DFT results

## trigonal Au7Cu2 (P-31m), Pt incorporated on the Au sublattice (next to 6 Au and 6 Cu), substituted fraction x = 1/21
r2SCAN+SOC results
remark: doubtful: it includes the strain energy of another functional's geometry
substitution energy: -0.18 eV

## trigonal InGaAl4As6 (P3m1), neutral vacant Ga site, 48-atom supercell, elemental reference states
r2SCAN results
remark: doubtful
formation energy: 3.74 eV

## Gd2OS2 (P21/c), (010) surface, 10.4 Å film
PBEsol results
magnetization M: 2.80 Bohr magnetons per atom

## hexagonal Zr4InSiC2 (P-6m2)
PBEsol results
lowest zone-center optical phonon frequency (negative if imaginary): 72.76 cm⁻¹

## CuAl2-type FeSn2
optB88-vdW results
remark: not the ground state
density of electronic states g(E) within roughly 0.4 eV on either side of the Fermi level: 0.652 states/eV per atom
DOS spin polarization near E_F: -25.43 %
largest local magnetic moment (spin contribution): 1.758 μ_B
experiment: ordered moment = 1.6 μB (tetragonal, for Fe, neutron diffraction)

## monoclinic Sn2Ge2Si3C (Pm)
SG4 results
density of electronic states g(E) within roughly 0.4 eV on either side of the Fermi level: 0.136 states/eV per atom

## (1 0 0) orthorhombic InAlAsSb surface (Pmmn), 17.5 Å slab
r2SCAN results
remark: doubtful: it includes the strain energy of another functional's geometry
γ_surf: 0.30 J/m2

## o-LuFeO3
r2SCAN+rVV10 results
largest local magnetic moment (spin contribution): 4.067 μ_B
experiment: LuFeO3 (P63cm): ordered moment = 2.84 μB (for Fe, 6 K, neutron diffraction)

## hexagonal CaY2Cu6 (P6/mmm), neutral Cu interstitial, 27-atom supercell, elemental reference states
PBEsol results
formation energy: 0.58 eV

## (1 0 0) orthorhombic BaCaCdPAs surface (Cmc2_1), 8.7 Å slab
vdW-DF results
CBM depth below vacuum: 2.56 eV

## (0001) trigonal Rh7Ni2 surface (P-31m), 12.8 Å slab
HSE06 results
work function φ: 4.89 eV

## H2MnOCl2 (Pnma), (100) surface, 13.3 Å film
HSE06 results
magnetization M: 0.83 Bohr magnetons per atom

## α-Ga2O3 (R-3c), (0001) surface, 9.0 Å film
r2SCAN+D3(BJ) results
remark: doubtful: it includes the strain energy of another functional's geometry
γ_surf: 1.73 J/m2

## tetragonal YB4 (P4/mbm), Sr incorporated on the Y sublattice, substituted fraction x = 1/8
optB86b-vdW results
density of electronic states g(E) within roughly 0.4 eV on either side of the Fermi level: 0.126 states/eV per atom

## (0 1 0) monoclinic NbWPd2Si2 surface (P2_1/m), 5.5 Å slab
HSE06 results
theoretical bandgap: 0.00 eV

## monoclinic Bi2Sb4Se3Te6 (Cm)
r2SCAN+D3(BJ)-ATM results
electron effective mass m*: 0.10 m_0

## cubic Ti6Ir7Al16 (Fm-3m)
vdW-DF-cx results
density of electronic states g(E) within roughly 0.4 eV on either side of the Fermi level: 0.548 states/eV per atom

## rhombohedral La3Ru2 (R-3c), neutral vacant La site, 30-site supercell, μ_La at the La-rich limit
PET-OMAD-S (machine-learned potential) results
formation energy: 2.03 eV

## (0 1 0) monoclinic Ge5Si surface (P2_1/m), H-terminated 4.0 Å slab
HISS results
theoretical lowest direct bandgap: 3.073 eV

## (1 0 0) orthorhombic Zr2TiGeO8 surface (Imm2), 9.9 Å slab
r2SCAN results
theoretical lowest direct bandgap: 2.088 eV

## orthorhombic Nb5SeO (Cmmm)
MVS results
density of electronic states g(E) within roughly 0.4 eV on either side of the Fermi level: 0.646 states/eV per atom

## cubic MgO2 (Pa-3)
r2SCAN+rVV10 results
theoretical largest energy gap near the Fermi level: 4.685 eV
theoretical HOMO-LUMO gap: 4.685 eV
experiment: MgO2 (Pa-3): optical gap = 4.41 eV (nanostructure, UV-Vis absorption)

## (10-10) hexagonal Ti3Pd3Ge2Si surface (P-62m), 22.6 Å slab
HSEsol results
remark: doubtful: it includes the strain energy of another functional's geometry
γ_surf: 2.33 J/m2

## rhombohedral Ti3Pd4 (R-3), Co incorporated on the Pd sublattice (8-fold site), substituted fraction x = 1/16
r2SCAN results
substitution energy: 0.52 eV